{"formula": "YbPO₄", "sg": "I4₁/amd, No. 141", "xc": "HSE06+D3", "cell volume per atom [Å^3/atom]": 11.4, "experiment": "volume 11.52 Å³/atom (diffraction)"}
{"formula": "BeAl₂O₄", "sg": "Pnma, No. 62", "xc": "PBE+D3", "C33 [GPa]": 500, "C44 [GPa]": 140, "C66 [GPa]": 140}
{"formula": "α-Na₂B₄O₇", "sg": "P1̄, No. 2", "xc": "r2SCAN", "lattice parameter along the a axis [angstrom]": 6.517, "unit-cell edge length b [angstrom]": 8.614, "cell length c [angstrom]": 10.451, "lattice angle α [°]": 93.11, "interaxial angle β [°]": 94.79, "γ [°]": 90.56}
{"formula": "Mo2N", "sg": "I41/amd", "xc": "r2SCAN", "lattice parameter along the a axis [angstrom]": 4.256, "cell length c [angstrom]": 7.922, "experiment": "a = 4.21, c = 8.06 Å (tetragonal)"}
{"formula": "IrAs3", "sg": "Im-3", "xc": "BLYP", "ΔEf [eV atom⁻¹]": -0.32}
{"formula": "Na₂In₂SiS₆", "sg": "Cc, No. 9", "xc": "PBE", "calculated band gap [eV]": 2.30, "experiment": "band gap 3.27 eV (monoclinic)"}
{"formula": "layered perovskite Nd₂Ti₂O₇", "xc": "LDA", "ΔEf [eV atom⁻¹]": -3.65}
{"formula": "cubic Mg₂Si", "xc": "revPBE", "effective isotropic shear modulus μ [GPa]": 44.3, "polycrystalline elastic modulus E [GPa]": 104, "orientation-averaged Poisson's ratio": 0.168, "C11 [GPa]": 113, "C12 [GPa]": 21.3, "C13 [GPa]": 21.3, "experiment": "shear modulus 47.6 GPa (single crystal, isotropic average of measured single-crystal elastic constants), Young's modulus 110 GPa (resonant ultrasound), Poisson's ratio 0.18, C11 121 GPa (300 K), C12 22 GPa (single crystal, 298 K, adiabatic)"}